{"formula": "Cu2SeTe", "sg": "P-6m2", "case": "+0.8% strain applied along the [0001] axis", "xc": "r2SCAN", "theoretical band gap E_g [eV]": 0.00}
{"formula": "CaC2-type SrC2", "case": "+1.5% strain applied along the [110] axis", "xc": "HSE06@PBE", "theoretical band gap E_g [eV]": 2.96}
{"formula": "Ti2SiGe", "sg": "Pmmm", "case": "+1% biaxial strain in the (001) plane", "xc": "rev-vdW-DF2", "theoretical band gap E_g [eV]": 0.00}
{"formula": "AlGaPAs", "sg": "Pmm2", "case": "-1.6% strain applied along the [010] axis", "xc": "GW (G0W0@PBE)", "theoretical band gap E_g [eV]": 1.64}
{"formula": "SnWNb2Se8", "sg": "Imm2", "xc": "GFN1-xTB (tight binding)", "remark": "doubtful: it relaxed to a cell whose proportions differ from the given one's by over 8%", "theoretical band gap E_g [eV]": 0.00}
{"formula": "PbSn2SeTe2", "sg": "P21/m", "xc": "PBEsol", "remark": "doubtful: the gap is so narrow that the bands may be crossed or inverted", "theoretical band gap E_g [eV]": 0.09}
{"formula": "Ni3Cu", "sg": "Pm-3m", "case": "8 GPa", "xc": "r2SCAN", "theoretical band gap E_g [eV]": 0.00}
{"formula": "Ga2Pd3Ti3B", "sg": "Amm2", "case": "lattice parameters set to Ti3Ni3Ga2B values", "xc": "PBE", "theoretical band gap E_g [eV]": 0.00}
{"formula": "PbZnBiI", "sg": "P-6m2", "xc": "LDA", "theoretical band gap E_g [eV]": 0.00}
{"formula": "beta-SnAg8Se6", "case": "+3% biaxial strain parallel to (001)", "observed": "unstrained SnAg8Se6 (β', Pmn21): optical gap = 0.83 eV (295 K, absorption edge)", "xc": "PBEsol", "theoretical band gap E_g [eV]": 0.00}
{"formula": "K2CdSe2O6", "sg": "R-3m", "observed": "band gap = 4.77 eV (powder, UV-vis diffuse reflectance)", "xc": "LDA", "theoretical band gap E_g [eV]": 3.98}
{"formula": "Mg2TiHfO6", "sg": "R3", "xc": "PBEsol", "theoretical band gap E_g [eV]": 3.84}
{"formula": "Ti3V3GaGe", "sg": "R3", "xc": "PBEsol", "theoretical band gap E_g [eV]": 0.00}
{"formula": "tetragonal WO3", "sg": "P4/nmm", "observed": "WO3 (monoclinic, P21/c): band gap = 2.8 eV", "xc": "HSE06@PBE", "theoretical band gap E_g [eV]": 2.18}
{"formula": "In2AlN3", "sg": "P3m1", "xc": "GW (G0W0@PBE)", "theoretical band gap E_g [eV]": 0.81}
{"formula": "MoSeTe", "case": "sheet", "xc": "HSEsol", "theoretical band gap E_g [eV]": 1.75}
{"formula": "PtZrS4", "sg": "P2/m", "xc": "PBEsol", "theoretical band gap E_g [eV]": 0.49}
{"formula": "LuScAl2O6", "sg": "P3m1", "xc": "HSEsol", "theoretical band gap E_g [eV]": 4.42}
{"formula": "GaSc3YN5", "sg": "R3m", "case": "lattice parameters set to YSc3InN5 values", "xc": "HSEsol", "theoretical band gap E_g [eV]": 1.36}
{"formula": "InS", "sg": "P63/mmc", "case": "lattice parameters set to InSe values", "observed": "unstrained InS (orthorhombic, Pnnm): band gap = 1.9 eV", "xc": "PBEsol+D3(BJ)", "theoretical band gap E_g [eV]": 0.34}
{"formula": "HfGeO4", "sg": "Cmmm", "xc": "LDA", "theoretical band gap E_g [eV]": 1.32}
{"formula": "scheelite-type TcAgO4", "sg": "I41/a", "xc": "r2SCAN", "theoretical band gap E_g [eV]": 1.73}
{"formula": "GaInZn3O6", "sg": "R3m", "observed": "GaInZn3O6 (amorphous): optical gap = 2.95 eV (298 K, nominal target composition, film Zn content differs, Tauc plot)", "xc": "SCAN", "theoretical band gap E_g [eV]": 1.31}
{"formula": "dolomite-type SrB2SnO6", "xc": "HSE06@PBE", "theoretical band gap E_g [eV]": 5.36}
{"formula": "Al2SbAs", "sg": "P-4m2", "xc": "r2SCAN0", "theoretical band gap E_g [eV]": 2.22}
{"formula": "HfMoZr2Te8", "case": "sheet", "xc": "HSE03", "theoretical band gap E_g [eV]": 0.00}
{"formula": "BiCuO2", "sg": "Immm", "case": "-2.25% biaxial strain parallel to (010)", "xc": "PBEsol", "theoretical band gap E_g [eV]": 0.58}
{"formula": "Al2Mg3N4", "sg": "C2/c", "case": "+3% biaxial strain parallel to (100)", "xc": "HSE06@PBE", "theoretical band gap E_g [eV]": 3.60}
{"formula": "ReMoS4", "sg": "Pmma", "case": "+1.5% strain applied along the [010] axis", "xc": "PBE", "theoretical band gap E_g [eV]": 0.00}
{"formula": "Fe2SrOS2", "sg": "Pmmn", "xc": "SCAN", "theoretical band gap E_g [eV]": 0.00}
{"formula": "TiNbN2", "sg": "P4/mmm", "case": "+1.6% biaxial strain in the (110) plane", "xc": "rSCAN", "theoretical band gap E_g [eV]": 0.00}
{"formula": "SnGeSTe", "sg": "R3m", "case": "-3.6% biaxial strain parallel to (0001), zero out-of-plane strain", "xc": "B3LYP", "remark": "doubtful: the run may have ended in a false, metastable or unconverged electronic or spin state", "theoretical band gap E_g [eV]": 0.00}